DFT results

According to PBE0@PBE, the (1 0 0) surface plane of Cs3BrI2 in Cmmm, no. 65 (film 15.7 angstroms in thickness) has a calculated minimum direct band gap of 5.048 eV.
According to PBE+D4, the (1 0 0) surface plane of ordered InAs0.5Sb0.5 in Pmn2_1, no. 31 (film 4.5 angstroms in thickness) has a calculated minimum direct band gap of 1.431 eV. Experiment gives InAs0.5Sb0.5 (alloy, zinc blende, F-43m) a band gap of 0.11 eV (film, 5 K, magneto-infrared transmission).
At the DFT-LDA level, the (11-20) surface plane of ordered CdS0.5Te0.5 in R3m, no. 160 (film 6.7 angstroms in thickness) shows a calculated minimum direct band gap of 1.500 eV.
At the HSE06@PBE level, orthorhombic magnesium germanium nitride shows a calculated minimum direct band gap of 4.093 eV. As measured, MgGeN2 (Pna21) has a band gap of 4.28 eV (film, optical transmittance).
According to DFT (PBE), Be3CdS2Te2 in R3m has a calculated minimum direct band gap of 1.380 eV.
According to LAK, the (10-10) surface of Pb6S5Se in P-3m1 (11.1 Å film) has a calculated minimum direct band gap of 1.228 eV.
At the HSE06@PBE level, the (1 1 0) surface plane of c-boron phosphide (film 16.1 angstroms in thickness) shows a calculated minimum direct band gap of 2.361 eV. Experiment gives BP (F-43m) a smallest direct gap of 4.25 eV (film, photo- and electroreflectance).
At the rev-vdW-DF2 level, a 2D sheet of GeSb2Se2Te2 in R3m, no. 160 (2-layer-thick film) (remark: doubtful: the gap is so narrow that the bands may be crossed or inverted) shows a calculated minimum direct band gap of 0.142 eV.
At the hybrid DFT (HSE06) level, the (11-20) surface plane of CuPt-ordered Ga0.5Al0.5As (film 8.1 angstroms in thickness) shows a calculated minimum direct band gap of 2.121 eV.
According to hybrid DFT (HSE06), the (0 1 0) surface plane of strontium phosphide Sr3P4 in Fdd2, no. 43 (film 12.9 angstroms in thickness) has a calculated minimum direct band gap of 1.577 eV.
At the PBE+D3(BJ) level, a 2D sheet of cadmium tin oxide CdSn5O6 in Pm, no. 6 (2-layer-thick film) shows a calculated minimum direct band gap of 0.813 eV.
At the DFT-LDA level, a 2D sheet of delta-gallium selenide in P6_3mc, no. 186 (1-layer-thick film) shows a calculated minimum direct band gap of 2.214 eV. When GaSe (P63mc) is measured, the band gap is 2.3 eV (film, 3 layers, 77 K, scanning tunnelling spectroscopy).
According to DFT (PBE), the (1 1 0) surface plane of zinc-blende ZnSe (film 6.0 angstroms in thickness) has a calculated minimum direct band gap of 2.152 eV. Experiment gives bulk ZnSe (sphalerite, F-43m) a band gap of 2.58 eV (at Γ).
According to HSE03, the (1 1 0) surface plane of chalcopyrite copper gallium telluride (film 8.5 angstroms in thickness) has a calculated minimum direct band gap of 1.708 eV. As measured, bulk CuGaTe2 (chalcopyrite, I-42d) has a band gap of 1.24 eV.
According to PBE0@PBE, the (1 1 1) surface plane of cubic barium chloride in Fm-3m, no. 225 (film 12.8 angstroms in thickness) has a calculated minimum direct band gap of 7.466 eV.
According to LAK, the (1 1 0) surface plane of zinc-blende boron arsenide (film 11.8 angstroms in thickness) has a calculated minimum direct band gap of 1.676 eV. Experimentally, bulk BAs (F-43m) has a smallest direct gap of 4.12 eV (298 K, ellipsometry).
At the HSE06@PBE level, the aluminum indium nitride AlIn5N6 in P31m, no. 157 shows a calculated minimum direct band gap of 1.075 eV.
According to hybrid DFT (HSE06), the (11-20) surface plane of ordered In0.4Ga0.4Al0.2Sb in R3m, no. 160 (film 6.8 angstroms in thickness) has a calculated minimum direct band gap of 0.955 eV.
According to hybrid DFT (HSE06), anatase titanium dioxide has a calculated minimum direct band gap of 3.973 eV. Measurements on TiO2 (I41/amd) find a smallest direct gap of 3.98 eV (anatase, experiment quoted from earlier work).
According to DFT (PBEsol), the (110) surface of VNiSi in F-43m (7.7 Å film) (remark: doubtful: the gap is so narrow that the bands may be crossed or inverted) has a calculated minimum direct band gap of 0.029 eV.
At the PBE+D3(BJ) level, a 2D sheet of ordered In0.5Ga0.5Se0.5Te0.5 in R3m, no. 160 (2-layer-thick film) shows a calculated minimum direct band gap of 0.271 eV.
According to vdW-DF-cx, Hf3S4Se2 in Cm, no. 8 has a calculated minimum direct band gap of 0.916 eV.
At the HSE06@PBE level, the (1 1 0) surface plane of ordered Sn0.5Ge0.5O2 in I4_1md, no. 109 (film 9.4 angstroms in thickness) shows a calculated minimum direct band gap of 3.058 eV.
At the HSE06@PBE level, the (11-20) surface plane of ordered In0.5Ga0.5N in R3m, no. 160 (film 8.5 angstroms in thickness) shows a calculated minimum direct band gap of 1.446 eV. As measured, In0.5Ga0.5N (alloy, wurtzite, P63mc) has a band gap of 1.75 eV (film, 295 K, optical absorption).
According to DFT (PBEsol), the (1 0 0) surface plane of In2AlP2Sb in Imm2, no. 44 (film 10.5 angstroms in thickness) has a calculated minimum direct band gap of 0.934 eV.
At the DFT (r2SCAN) level, ilmenite sodium bismuthate in R-3, no. 148 shows a calculated minimum direct band gap of 1.853 eV.
At the hybrid DFT (HSE06) level, silicon-XII shows a calculated minimum direct band gap of 1.209 eV. In the lab, Si (Fd-3m) shows a smallest direct gap of 3.4 eV (298 K, at Γ).
According to hybrid DFT (HSE06), a 2D sheet of GeBiSbTe4 in R3m, no. 160 (1-layer-thick film) has a calculated minimum direct band gap of 0.809 eV. Measurements on bulk GeBiSbTe4 (trigonal, R-3m) find a band gap of 0.2 eV.
According to vdW-DF, the (11-20) surface plane of scandium indium oxide ScInO3 in R3c, no. 161 (film 8.1 angstroms in thickness) has a calculated minimum direct band gap of 2.095 eV.
At the GLLB-SC level, ordered Hf0.5Zr0.5S2 in P2_1/c, no. 14 shows a calculated minimum direct band gap of 1.234 eV.
At the HSE06@PBE level, the (010) surface of SnSi3 in Fmm2 (4.8 Å film, hydrogen-capped) shows a calculated minimum direct band gap of 2.511 eV.
According to DFT (r2SCAN), the (11-20) surface plane of ilmenite potassium metaantimonate (film 8.2 angstroms in thickness) has a calculated minimum direct band gap of 2.703 eV.